Q: What does HSE06 give for Lu3BiO6 [R-3]?
A: The theoretical minimum direct band gap is 3.80 eV.

Q: What does HSE06 give for Cs3AuBr2 [Immm]?
A: The theoretical minimum direct band gap is 3.86 eV.

Q: What does HSE06 give for triclinic Na4TeO5 [P-1]?
A: The theoretical minimum direct band gap is 4.17 eV.

Task: estimate the r2SCAN+rVV10 result for rhombohedral MoCu3Cl6 [R-3].
Answer: theoretical minimum direct band gap 1.52 eV

When TaLi3O4 (C2/c) is measured, the smallest direct gap is 4.85 eV (diffuse reflectance).
Q: What does HSE06 give for beta-TaLi3O4 [C2/c]?
A: The theoretical minimum direct band gap is 6.38 eV, the crystallographic density Dx is 5.92 g cm⁻³ and the decomposition energy ΔEd (compound minus competing phases) is -21 meV per atom.

Experiment gives LiN3 (C2/m) a density of 1.83 g/cm³ (298 K).
Task: estimate the HSE06 result for lithium azide (LiN3) [C2/m].
Answer: theoretical minimum direct band gap 5.60 eV, crystallographic density Dx 1.84 g cm⁻³ and decomposition energy ΔEd (compound minus competing phases) 89 meV per atom

Q: What does r2SCAN+rVV10 give for CrAsO3 [Pnma]?
A: The theoretical minimum direct band gap is 1.91 eV.

Q: What does HSE06 give for rhombohedral Sr4TeS3 [R-3m]?
A: The theoretical minimum direct band gap is 2.90 eV.

Q: What does r2SCAN+rVV10 give for orthorhombic FeCsO2 [Ima2]?
A: The theoretical minimum direct band gap is 2.94 eV.

Q: What does PBE0 give for monoclinic NaClF6 [C2/m]?
A: The theoretical minimum direct band gap is 5.56 eV, the crystallographic density Dx is 2.27 g cm⁻³ and the decomposition energy ΔEd (compound minus competing phases) is 108 meV per atom.

Q: What does HSE06 give for orthorhombic ZnB2C2 [Pnnm]?
A: The theoretical minimum direct band gap is 1.98 eV.

Task: estimate the HSE06 result for orthorhombic Pb2K2TeSe2 [Fdd2].
Answer: theoretical minimum direct band gap 2.27 eV

Q: What does HSE06 give for monoclinic HgNaKTe2 [P2/m]?
A: The theoretical minimum direct band gap is 1.26 eV.

Task: estimate the r2SCAN result for rhombohedral EuO2H [R-3m].
Answer: theoretical minimum direct band gap 0.41 eV

Q: What does HSE06 give for orthorhombic Ba2RaCl6 [Immm]?
A: The theoretical minimum direct band gap is 6.86 eV.

Measurements on BaSbO3 (Fm-3m) find a smallest direct gap of 2.54 eV (breathing-distorted cubic perovskite, powder, 300 K, diffuse reflectance spectroscopy).
Task: estimate the r2SCAN result for cubic BaSbO3 [Fm-3m].
Answer: theoretical minimum direct band gap 2.11 eV

Experimentally, In2Zn3S6 (P3m1) has a band gap of 2.8 eV (optical absorption).
Q: What does HSE06 give for trigonal In2Zn3S6 [P3m1]?
A: The theoretical minimum direct band gap is 0.74 eV.

Q: What does r2SCAN give for rhombohedral YLiSe2 [R-3m]?
A: The theoretical minimum direct band gap is 3.15 eV.

Task: estimate the r2SCAN+rVV10 result for tetragonal CrMg4AsSe3 [P4/nmm].
Answer: theoretical minimum direct band gap 0.16 eV

Measurements on SnS2 (P-3m1) find a smallest direct gap of 2.88 eV (optical measurement) and a density of 4.5 g/cm³ (hexagonal).
Q: What does HSE06+D3 give for 2H-SnS2?
A: The theoretical minimum direct band gap is 2.84 eV, the crystallographic density Dx is 4.65 g cm⁻³ and the decomposition energy ΔEd (compound minus competing phases) is -82 meV per atom.

Task: estimate the HSE06 result for orthorhombic SrNa4SI4 [Pmmn].
Answer: theoretical minimum direct band gap 4.30 eV

Q: What does HSE06 give for LiBeSb [F-43m]?
A: The theoretical minimum direct band gap is 2.61 eV, the crystallographic density Dx is 4.56 g cm⁻³ and the decomposition energy ΔEd (compound minus competing phases) is -32 meV per atom.

Task: estimate the r2SCAN+U result for rhombohedral Mn3Tl2F12 [R-3m].
Answer: theoretical minimum direct band gap 1.70 eV

Q: What does r2SCAN+U give for orthorhombic TcMoF7 [Cmmm]?
A: The theoretical minimum direct band gap is 1.65 eV.